PbTe (Fm-3m): theory against experiment

Lattice constant a: calculated: DFT-LDA 6.38 Å | lab: 6.5 Å (cubic); 6.452 Å (300 K); 6.46 Å (cubic, 298 K)
Direct gap: calculated: DFT (PBEsol) 0.65 eV; RPBE 0.76 eV; r²SCAN+rVV10 1.01 eV; DFT (PBE) 0.65 eV; hybrid DFT (HSE06) 0.97 eV; DFT-LDA 0.57 eV; GW (G0W0@PBE) 0.91 eV; HSEsol 0.95 eV | lab: 0.32 eV (smallest direct gap, rocksalt, 300 K, direct)
Poisson's ratio: calculated: DFT (PBEsol) 0.254; r²SCAN+rVV10 0.245; PET-MAD-S 1.6 (machine-learned potential) 0.278; DFT-LDA 0.249 | lab: 0.28 (300 K, from measured sound speeds, ultrasonic pulse-echo); 0.27 (cubic, polycrystal, 293 K); 0.26; 0.256 (isotropic average of measured elastic constants)
Volume: calculated: PET-OMAD-S (machine-learned potential) 33.39 Å³/atom; r²SCAN+rVV10 34.16 Å³/atom; PET-MAD-S 1.6 (machine-learned potential) 35.16 Å³/atom; DFT (PBEsol) 33.41 Å³/atom; DFT-LDA 32.47 Å³/atom; DFT (r2SCAN) 34.87 Å³/atom; PET-OMat-S (machine-learned potential) 35.49 Å³/atom; DFT (PBE) 35.4 Å³/atom | lab: 33.60 Å³/atom (diffraction); 33.90 Å³/atom (diffraction); 29.18 Å³/atom (diffraction); 33.73 Å³/atom (diffraction)
Shear modulus: calculated: PET-MAD-S 1.6 (machine-learned potential) 20.01 GPa; DFT (PBEsol) 27.06 GPa; DFT-LDA 29.46 GPa; r²SCAN+rVV10 27.48 GPa | lab: 23.1 GPa
Band gap: calculated: DFT-LDA 0.57 eV; DFT (r2SCAN) 1.09 eV; HSEsol 0.95 eV; r²SCAN+rVV10 1.01 eV; hybrid DFT (HSE06) 0.97 eV; RPBE 0.76 eV; DFT (PBE) 0.65 eV; GW (G0W0@PBE) 0.91 eV | lab: 0.31 eV (cubic, 298 K); 0.19 eV (rock salt, 4 K, earlier experiment)